Simulation summary

MoReSn2S8 (space group P3m1), -2.4% uniaxial strain along [11-20] by PBE+D3(BJ) => cell length a 3.401 angstrom, length of lattice vector c 23.61 angstrom, density 5.550 g/cm3, nearest-neighbor distance averaged over all atoms 2.479 angstrom, shortest Re nearest-neighbour distance 2.406 angstrom, maximum distance from Re to its first-shell neighbors 2.421 angstrom
wurtzite zinc selenide (space group P63mc) by PBEsol => cell length a 3.979 angstrom, length of lattice vector c 6.540 angstrom, density 5.345 g/cm3, nearest-neighbor distance averaged over all atoms 2.441 angstrom, shortest Zn nearest-neighbour distance 2.441 angstrom, maximum distance from Zn to its first-shell neighbors 2.446 angstrom [observed: a = 3.98, c = 6.53 Å (wurtzite), density = 5.26 g/cm³ (wurtzite, 300 K)]
Hf2Zr3S7Se3 (space group P3m1) by rev-vdW-DF2 => cell length a 3.673 angstrom, length of lattice vector c 29.59 angstrom, density 5.246 g/cm3, nearest-neighbor distance averaged over all atoms 2.582 angstrom, shortest Se nearest-neighbour distance 2.675 angstrom, maximum distance from Se to its first-shell neighbors 2.694 angstrom
Tb3MnBi5 (space group P63/mcm) by PBE => cell length a 9.451 angstrom, length of lattice vector c 6.494 angstrom
AlCu (space group P-1), +2% strain applied along the [001] axis by r²SCAN => cell length a 4.054 angstrom, lattice constant b 6.305 angstrom, length of lattice vector c 6.459 angstrom, density 5.443 g/cm3, nearest-neighbor distance averaged over all atoms 2.459 angstrom, shortest Al nearest-neighbour distance 2.404 angstrom [observed: unstrained AlCu (η, C2/m): density = 5.31 g/cm³]
CoBi2GeO6 (space group R3), -2.25% biaxial strain in the (0001) plane by LDA => cell length a 5.369 angstrom, length of lattice vector c 13.60 angstrom, density 9.474 g/cm3, nearest-neighbor distance averaged over all atoms 1.986 angstrom, shortest Ge nearest-neighbour distance 1.858 angstrom, maximum distance from Ge to its first-shell neighbors 1.932 angstrom
hexagonal La2O3 (space group P-3m1), +1.6% biaxial strain in the (0001) plane by r²SCAN => cell length a 3.994 angstrom, length of lattice vector c 5.994 angstrom, density 6.534 g/cm3, nearest-neighbor distance averaged over all atoms 2.460 angstrom, shortest La nearest-neighbour distance 2.391 angstrom, maximum distance from La to its first-shell neighbors 2.735 angstrom [observed: unstrained La2O3 (P-3m1): a = 3.938 Å; unstrained La2O3 (hexagonal, P-3m1): density = 6.51 g/cm³ (X-ray)]
GeBiSbSe4 (space group R3m), -0.75% biaxial strain in the (0001) plane by LDA => cell length a 3.807 angstrom, length of lattice vector c 39.35 angstrom, density 7.255 g/cm3, nearest-neighbor distance averaged over all atoms 2.744 angstrom, shortest Se nearest-neighbour distance 2.638 angstrom, maximum distance from Se to its first-shell neighbors 3.004 angstrom
chalcopyrite MgSiN2 (space group I-42d), -3.6% biaxial strain in the (001) plane by r²SCAN => cell length a 4.422 angstrom, length of lattice vector c 8.424 angstrom, density 3.242 g/cm3, nearest-neighbor distance averaged over all atoms 1.820 angstrom, shortest Si nearest-neighbour distance 1.744 angstrom, maximum distance from Si to its first-shell neighbors 1.744 angstrom [observed: unstrained MgSiN2 (Pna21): density = 3.12 g/cm³ (X-ray density, X-ray powder diffraction)]
BaZrTe6 (space group Amm2), biaxial ε_∥ = +0.75%, (001) plane by PBE+D3(BJ) => cell length a 4.332 angstrom, lattice constant b 4.347 angstrom, length of lattice vector c 25.93 angstrom, density 6.761 g/cm3, nearest-neighbor distance averaged over all atoms 3.095 angstrom, shortest Zr nearest-neighbour distance 2.927 angstrom
Al4Ga3As7 (space group R3m) by PBE => cell length a 4.059 angstrom, length of lattice vector c 69.56 angstrom, density 4.224 g/cm3, nearest-neighbor distance averaged over all atoms 2.484 angstrom, shortest Al nearest-neighbour distance 2.481 angstrom, maximum distance from Al to its first-shell neighbors 2.485 angstrom
rutile germanium dioxide, at 12 GPa by PBEsol => cell length a 4.341 angstrom, length of lattice vector c 2.863 angstrom, density 6.440 g/cm3, nearest-neighbor distance averaged over all atoms 1.867 angstrom, shortest Ge nearest-neighbour distance 1.867 angstrom, maximum distance from Ge to its first-shell neighbors 1.871 angstrom [observed: GeO2 (rutile, P42/mnm) at ambient pressure: density = 6.2777 g/cm³ (298 K, X-ray density); GeO2 (tetragonal, P42/mnm) at ambient pressure: a = 4.4, c = 2.9 Å]
ordered PbS0.75Se0.25 (space group Pmmm), biaxial ε_∥ = -2.4%, (001) plane by r²SCAN => cell length a 4.160 angstrom, lattice constant b 5.883 angstrom, length of lattice vector c 8.686 angstrom, density 7.843 g/cm3, nearest-neighbor distance averaged over all atoms 2.942 angstrom, shortest S nearest-neighbour distance 2.942 angstrom
Ti2Pt3Se10 (space group P-3m1), +1.2% biaxial strain in the (0001) plane by PBE+D3(BJ) => cell length a 3.720 angstrom, length of lattice vector c 26.02 angstrom, density 7.833 g/cm3, nearest-neighbor distance averaged over all atoms 2.544 angstrom, shortest Se nearest-neighbour distance 2.510 angstrom, maximum distance from Se to its first-shell neighbors 2.604 angstrom
Bi2Te3 (bismuth telluride), isolated sheet by PBEsol => cell length a 4.348 angstrom, nearest-neighbor distance averaged over all atoms 3.080 angstrom, vertical height h between the lowest and highest atoms 7.502 angstrom
Li5NCl2 (space group R-3m), at 3 GPa by PBEsol => cell length a 3.536 angstrom, length of lattice vector c 27.61 angstrom, density 1.993 g/cm3, nearest-neighbor distance averaged over all atoms 2.136 angstrom, shortest Li nearest-neighbour distance 1.879 angstrom, maximum distance from Li to its first-shell neighbors 2.484 angstrom
Ti2PBr (space group P-6m2), +1% biaxial strain in the (0001) plane by PBE => cell length a 3.382 angstrom, length of lattice vector c 7.008 angstrom, density 4.944 g/cm3, nearest-neighbor distance averaged over all atoms 2.551 angstrom, shortest P nearest-neighbour distance 2.472 angstrom, maximum distance from P to its first-shell neighbors 2.472 angstrom
CuMnPO4 (space group Cmcm) by PBE+U => cell length a 5.667 angstrom, lattice constant b 8.762 angstrom, length of lattice vector c 6.328 angstrom
Sc2GaAlO6 (space group Cm), biaxial ε_∥ = +1.2%, (100) plane by PBEsol => cell length a 11.96 angstrom, lattice constant b 3.198 angstrom, length of lattice vector c 5.841 angstrom, density 4.227 g/cm3, nearest-neighbor distance averaged over all atoms 1.898 angstrom, shortest O nearest-neighbour distance 1.760 angstrom
GeSiN2O (space group Cm) by LDA => cell length a 5.600 angstrom, lattice constant b 9.042 angstrom, length of lattice vector c 4.960 angstrom, density 3.828 g/cm3, nearest-neighbor distance averaged over all atoms 1.700 angstrom, angle between the a and c axes of the conventional cell 90.50 deg
weberite-type Y3TaO7 (space group C2221), +2% strain applied along the [010] axis by PBEsol => cell length a 7.427 angstrom, lattice constant b 10.65 angstrom, length of lattice vector c 7.360 angstrom, density 6.387 g/cm3, nearest-neighbor distance averaged over all atoms 2.093 angstrom, shortest Ta nearest-neighbour distance 1.933 angstrom [observed: Y3TaO7 (C2221): a = 7.424, b = 10.476, c = 7.452 Å (diffraction, on the paper's own axes)]
HfWNbC3 (space group P-3m1), at 15 GPa by PBE => cell length a 3.127 angstrom, length of lattice vector c 15.38 angstrom, density 12.53 g/cm3, nearest-neighbor distance averaged over all atoms 2.200 angstrom, ⟨d_NN⟩ (Nb site, 6-fold coordination) 2.210 angstrom
Al2B2N3Sb (space group Amm2), at 8 GPa by PBE => cell length a 2.892 angstrom, lattice constant b 7.532 angstrom, length of lattice vector c 9.703 angstrom, density 3.762 g/cm3, nearest-neighbor distance averaged over all atoms 1.644 angstrom, shortest Sb nearest-neighbour distance 2.367 angstrom
MgZnHf2O6 (space group R3), biaxial ε_∥ = -2.4%, (0001) plane by r²SCAN => cell length a 5.177 angstrom, length of lattice vector c 14.34 angstrom, density 8.125 g/cm3, nearest-neighbor distance averaged over all atoms 2.003 angstrom, shortest Zn nearest-neighbour distance 2.031 angstrom, maximum distance from Zn to its first-shell neighbors 2.246 angstrom